| Formula | Symmetry | Case | Method | Remark | Result | experiment |
|---|---|---|---|---|---|---|
| Br4C | C2/c, no. 15 | at a pressure of 8 GPa | rVV10 | - | calculated band gap 1.89 eV | - |
| BaGdIO6 | P312, no. 149 | - | HSE06 hybrid DFT | - | electron effective mass 0.58 electron masses | - |
| InNiPdSn | P4mm, no. 99 | - | DFT-LDA | doubtful: it includes the strain energy of another functional's geometry | formation energy -0.16 eV per atom | - |
| Au2CoInPd | P3m1, no. 156 | -2% strain applied along the [0001] axis | r2SCAN meta-GGA | - | lattice constant a 4.339 Å; lattice constant c 5.560 Å; density 12.35 g/cm³; mean distance to the nearest neighbour 2.666 Å; shortest distance from Au to its first shell of neighbours 2.596 Å; longest distance from Au to its first shell of neighbours 2.920 Å | - |
| Ba2BiBr | R-3m, no. 166 | - | DD-RSH-CAM | - | calculated band gap 1.62 eV | - |
| AlGaO3 | R3c, no. 161 | - | HSE06 hybrid DFT | - | calculated band gap 5.83 eV | AlGaO3 (alloy, R-3c): band gap 6.45 eV (film, XPS energy-loss onset) |
| C2Fe2Sm | I4/mmm, no. 139 | (100) biaxial strain, ε = +3% | optB86b-vdW+U+SOC | - | magnetic moment 1.15 μB per atom | - |
| Ge2Mn | C2/m, no. 12 | - | DFT (PBEsol) | - | volume 14.0 Å³ per atom | - |
| CdHgSeTe | Pmm2, no. 25 | (010) biaxial strain, ε = +3% | PET-MAD-S 1.6+D3(BJ) (machine-learned potential) | - | volume 32.7 Å³ per atom | - |
| AlBa3GaSn2 | Imm2, no. 44 | - | DFT (PBEsol) | - | bulk modulus 34 GPa | - |
| Fe7O12Si2 | C2/c, no. 15 | - | HSE06 hybrid DFT | - | formation energy -1.97 eV per atom | - |
| BiSe2 | P-1 | at 1 GPa | DFT-LDA | - | calculated band gap 0.20 eV | - |
| Co2GaHf2Pt2Zn | P-4m2, no. 115 | +2.25% strain applied along the [110] axis | PBEsol+DMFT | - | largest lasting moment of a d shell in the paramagnet 0.864 μB; largest instantaneous moment of a d shell 1.546 μB; mass enhancement of the quasiparticles 2.616 | - |
| As2Ba2Bi2CaCd2Mg | Cm, no. 8 | - | DFT-LDA | doubtful: it includes the strain energy of another functional's geometry | formation energy -0.78 eV per atom | - |
| Mn4Pd4Pt5 | I4/m, no. 87 | - | SCAN+rVV10 | doubtful: it includes the strain energy of another functional's geometry | formation energy -0.50 eV per atom | - |
| BeMgS6Zn4 | Cm, no. 8 | +2% strain applied along the [100] axis | GW (G0W0@HSE06) | - | calculated band gap 4.43 eV | - |
| B3In3N4P2 | P3m1, no. 156 | - | DFT-LDA | doubtful: it includes the strain energy of another functional's geometry | formation energy -0.18 eV per atom | - |
| Ga2B2N3P | R3m | - | r2SCAN+rVV10 | - | density of states within about 0.2 eV of the Fermi level 0.156 states/eV per atom | - |
| AgGaTeS | I212121 | - | MS2 | - | calculated smallest direct gap 0.872 eV | - |
| MoN4Na2Si | I-4, no. 82 | (001) biaxial strain, ε = +4.5% | AM05 | - | calculated band gap 2.39 eV | - |
| In4AlPSb4 | R3m | - | HSE06 hybrid DFT | - | volume 32.0 Å³ per atom | - |
| As2Ga6InSb5 | R3m, no. 160 | (0001) biaxial strain, ε = +3% | SevenNet-0 (machine-learned potential) | - | energy relative to the unstrained cell 11.36 meV/atom; mean in-plane stress, positive in tension 1.987 GPa | - |
| β-O5V2 | - | +3% strain applied along the [010] axis | r2SCAN+D3(BJ) | - | hole mass (harmonic mean over directions) 2.304 m_e; energy relative to the unstrained cell 7.386 meV/atom; uniaxial stress, positive in tension 7.196 GPa | - |
| In4S4Se | C2/m, no. 12 | - | PET-MAD-S 1.6 (machine-learned potential) | - | shear modulus (Hill average) 26.68 GPa; Young's modulus (Hill average) 68.39 GPa; Poisson's ratio (Hill average) 0.282; longitudinal speed of sound in a polycrystal 4.093 km/s; transverse speed of sound in a polycrystal 2.257 km/s; elastic Debye temperature 261.5 K | - |
| wurtzite SZn | - | +1.2% shear deformation between [1-100] and [11-20] | DFT (PBEsol) | - | hole mass (harmonic mean over directions) 0.463 m_e; energy relative to the unstrained cell 0.280 meV/atom; shear stress 0.401 GPa | unstrained SZn (P63mc): hole mass 1.4 m_e (along c, top) |
| CrF6Nb | P4/mmm, no. 123 | spin polarization neglected | optB88-vdW | - | calculated band gap 0.00 eV | - |
| Br4Cl2IrRb2 | I4/mmm, no. 139 | - | r2SCAN meta-GGA | - | formation energy -1.31 eV per atom | - |
| hexagonal La2O2S | - | -3% strain applied along the [1-100] axis | HSE06 hybrid DFT | - | calculated smallest direct gap 4.287 eV | - |
| MoRh8Ta | Cmmm, no. 65 | (001) biaxial strain, ε = -1% | PET-OMat-S (machine-learned potential) | - | energy relative to the unstrained cell 3.069 meV/atom; mean in-plane stress, positive in tension -3.425 GPa | - |
| Cs2CuAuCl2Br4 | I4/mmm | -1% uniaxial strain along [100] | r2SCAN meta-GGA | - | energy relative to the unstrained cell 0.234 meV/atom; uniaxial stress, positive in tension -0.214 GPa | - |
| MoNi2 | P63/mmc, no. 194 | - | DFT-LDA | doubtful: the average over energy may be far from the value at the Fermi level itself, and can even change the other way | density of states within about 0.4 eV of the Fermi level 1.415 states/eV per atom | - |
| InOTi3 | Cmcm, no. 63 | - | r2SCAN meta-GGA | - | lattice constant a 3.060 Å; lattice constant b 11.09 Å; lattice constant c 8.801 Å; density 6.101 g/cm³; mean distance to the nearest neighbour 2.231 Å; shortest distance from O to its first shell of neighbours 2.052 Å | - |